Simulation summary

Within HSE06, monoclinic magnesium hexafluorozirconate (MgZrF6) (P2_1/c) is found to have a theoretical least direct gap of 9.23 eV.
trigonal titanium(IV) nitride (Ti3N4) (P-3m1) was studied in r2SCAN, where its bulk modulus equals 279 GPa. As measured, Ti3N4 (I-43d) has a bulk modulus of 290 GPa (X-ray P-V equation of state in a diamond anvil cell).
Within HSE06, orthorhombic TiTa2O7 (Ima2) is found to have a theoretical band gap of 4.11 eV.
Within r2SCAN+rVV10, orthorhombic Ac2GaN3 (Cmc2_1) is found to have a bulk modulus of 109 GPa.
The (100) surface of Sc5Rh2 (C2/c) was studied in r2SCAN, where its work function equals 2.82 eV.
hexagonal Y3Co8Ge (P6_3/mmc) (compare: mixture) was studied in PBEsol against the same mixture relaxed again, where its energy in PBEsol above the mixture of its competing phases equals 12 meV per atom.
tetragonal TiCo5 (P4/mmm) was studied in r2SCAN, where its energy of formation equals -0.10 eV per atom.
Within r2SCAN, Li2CuN (P-3m1) is found to have a bulk modulus of 80 GPa.
Within G0W0 with spin-orbit coupling, rhombohedral AuScO2 (R-3m) is found to have a theoretical band gap of 3.15 eV.
Within r2SCAN, tetragonal WGa2 (I4/mmm) is found to have a net moment of 0.00 μB per atom.
Within r2SCAN, a (100)-oriented surface of Rh2O3(II)-type indium(III) oxide is found to have a surface energy of 1.28 J/m².
hexagonal Ti3AuGa2C2 (P6_3/mmc) was studied in r2SCAN, where its net moment equals 0.00 μB per atom.